Calculated properties

Crystal  Space group  Case  Theory  Remark  Result  experiment
Ba2MnTeO6  P4/mmm  P4/mmm order with 67% unlike pairs  HISS  -  net magnetization 0.49 μB per atom  -
MnAl  P4/mmm  -  DFT-PBEsol  -  calculated band gap 0.00 eV  -
Ag2ZnSnS2Te2  Aem2  -  DFT (r2SCAN)  -  electronic density of states near the Fermi level (within about 0.4 eV) 0.289 states/eV per atom  -
Mg5Zr4  I4/mmm  -  EAM (force field)  without LO-TO splitting  ω_max(Γ) 286 cm-1  -
TiNbRh6Tl4  Cmmm  -  HISS+SOC  -  electronic density of states near the Fermi level (within about 0.4 eV) 0.353 states/eV per atom  -
YS2  C2/m  -  WC  -  electron effective mass 0.40 m0  -
Hf3InC  Cmcm  -  DFT (r2SCAN)  -  ρ 12.05 g/cm³; ⟨d_NN⟩ 2.420 Å; cell length a 3.376 Å; lattice parameter b 11.81 Å; lattice parameter c 9.161 Å; average In-site bond length (8 nearest neighbors) 3.007 Å  -
Cu4In2Sn  R-3m  at 6 GPa  DFT (r2SCAN)  -  cell volume per atom 16.2 Å3/atom  -
hcp V  -  -  EAM (force field)  doubtful: it relaxed to a cell whose proportions differ from the given one's by over 8%  cell volume per atom 15.4 Å3/atom  V (Im-3m): volume 13.86 Å³/atom (diffraction)
CsRbLi2SSe  Amm2  -  HSEsol  -  calculated band gap 2.67 eV  -
Sr2IrPt3In4  P-4m2  -  DFT (r2SCAN)  -  ρ 10.20 g/cm³; ⟨d_NN⟩ 2.830 Å  -
Nb2TaC2  C2/c  -  DFT (r2SCAN)  -  calculated band gap 0.00 eV  -
C4S6  P21/c  -  r2SCAN+D4  doubtful  hole conductivity effective mass (directional harmonic mean) 2.306 m0  -
ordered Pd4Te0.5S0.5  P-4  +3% shear strain between [110] and [001]  PET-OMAD-S (machine-learned potential)  -  strain energy 1.553 meV atom⁻¹; shear component of the stress tensor 1.025 GPa  -
Rb2MnFeC6N6  Fm-3m  -  PET-OMat-S (machine-learned potential)  -  cell volume per atom 15.6 Å3/atom  -
CSi5  C222  +3% biaxial strain in the (010) plane  DFT (r2SCAN)  -  first-shell Si bond distance (max.) 2.365 Å; strain along the (010) plane normal -2.256 %  -
WTiO4  I41md  -  DFT (r2SCAN)  -  electronic density of states near the Fermi level (within about 0.4 eV) 0.514 states/eV per atom  -
Sc5TiRu8In2  P2/m  -  MACE-MPA-0 (machine-learned potential)  -  lowest zone-center optical phonon frequency (negative if imaginary) 91.24 cm-1  -
ordered In0.5Ga0.25Al0.25N  Amm2  +1% uniaxial strain along [100]  DFT-PBEsol  -  cell volume per atom 13.1 Å3/atom  -
Ti3VFe4  P4/mmm  -  DFT (r2SCAN)  -  electronic density of states near the Fermi level (within about 0.2 eV) 0.786 states/eV per atom  -
TaPtSi  Cmcm  -  vdW-DF-cx  -  electronic density of states near the Fermi level (within about 0.2 eV) 0.610 states/eV per atom; energy relative to the Pnma phase 175.1 meV atom⁻¹  -
Mo4AgGeC2  P-6m2  -  r2SCAN+SOC  -  cell volume per atom 13.7 Å3/atom  -
KNaPH  P3m1  -  HSEsol  -  calculated band gap 1.73 eV  -
ordered In0.5Ga0.5Al5N5As  P1  +2% uniaxial strain along [100]  DFT (r2SCAN)  -  cell volume per atom 12.6 Å3/atom  -
TiCo  P4/mmm  on the lattice of TiIr  WC  -  electronic density of states near the Fermi level (within about 0.2 eV) 1.371 states/eV per atom; average v_F 2.698 10⁵ m/s; largest on-site spin moment 0.000 μ_B  -
ordered Hf0.5Zr0.5Si  P4/mmm  -  SevenNet-l3i5 (machine-learned potential)  without LO-TO splitting  ω_max(Γ) 373 cm-1  -
stannite Cu2ZnSiTe4  -  +3% biaxial strain in the (110) plane, other dimensions held  PET-OMat-S (machine-learned potential)  -  strain energy 17.23 meV atom⁻¹; average in-plane stress (tensile positive) 3.100 GPa  -
ordered FrNa0.5Li0.5S  P-4m2  -  MVS  -  hole conductivity effective mass (directional harmonic mean) 1.410 m0  -
Sn6Si3C  I-4m2  -  DFT-PBEsol  -  enthalpy of formation 0.39 eV per atom  -
C18H8N4O2  P21/c  at 4 GPa  r2SCAN+D3(BJ)  without LO-TO splitting  ω_max(Γ) 3258 cm-1  -
Zn2SiSe4  Fd-3m  -  PET-OMat-S (machine-learned potential)  without LO-TO splitting  ω_max(Γ) 325 cm-1  -
C10H18Br2N4S2Sn  P-1  at 3 GPa  SCAN0  -  calculated E_g^dir 5.499 eV  -